- Sc2GeTe4 (space group No. 12): GGA-PBEsol formation energy -0.87 eV/atom
- LiK3Cs2F6 (space group No. 5): r2SCAN+D4 (remark: doubtful: it includes the strain energy of another functional's geometry) formation energy -2.88 eV/atom
- HgCdMg2Te4 (space group No. 156): HSE formation energy -0.74 eV/atom
- Hf6ZnAg5 (space group Cmm2): N12 formation energy -0.08 eV/atom
- Ba2KSbO (space group No. 123): LDA formation energy -1.69 eV/atom
- Au2AlCaBa (space group No. 119): r2SCAN-L (remark: doubtful: it includes the strain energy of another functional's geometry) formation energy -0.60 eV/atom
- AlRuTa (space group No. 107): r²SCAN formation energy -0.51 eV/atom
- L12 Al3Y: PET-OMat-S (machine-learned potential) formation energy -0.41 eV/atom; vs expt.: Al3Y (P63/mmc): formation enthalpy -186 kJ/mol (give or take 0.019, at 298 K, by high-temperature Calvet calorimetry)
- Ru2SrP2 (space group No. 139): LDA formation energy -0.98 eV/atom
- NbCs2F4 (space group No. 139): r2SCAN+D3(BJ) formation energy -2.51 eV/atom
- V2TaN3 (space group No. 123): HSE formation energy -0.55 eV/atom
- PdMoW2 (space group No. 123): HSE formation energy 0.29 eV/atom
- GaHg2AgTe4 (space group No. 121): LDA formation energy -0.15 eV/atom
- ordered Mg0.25Zn0.75Te (space group No. 6): r²SCAN formation energy -0.67 eV/atom
- In2B3P2Sb3 (space group No. 44): AM05 formation energy 0.26 eV/atom
- Al4W2Sc (space group No. 139): MS1 formation energy -0.26 eV/atom
- CsKCd2As2 (space group P-3m1): r²SCAN formation energy -0.53 eV/atom
- Fe2TlNaS4 (space group No. 8): GGA-PBEsol (remark: not the ground state; doubtful) formation energy -0.54 eV/atom
- Zn2RbCsSb2 (space group No. 164): HSE (remark: doubtful: it includes the strain energy of another functional's geometry) formation energy -0.47 eV/atom
- ZrNH (space group No. 216): RPA@r2SCAN formation energy -1.17 eV/atom
- ordered Cd0.2Zn0.8Te (space group No. 160): LDA formation energy -0.40 eV/atom
- Al2LiKSi2 (space group No. 99): mBEEF formation energy -0.15 eV/atom
- Ta3Si (space group No. 221): GGA-PBEsol formation energy -0.18 eV/atom; vs expt.: Ta3Si (P42/n): formation enthalpy -154 kJ/mol (298 K)
- BiAgOTe (space group No. 129): r²SCAN formation energy -0.62 eV/atom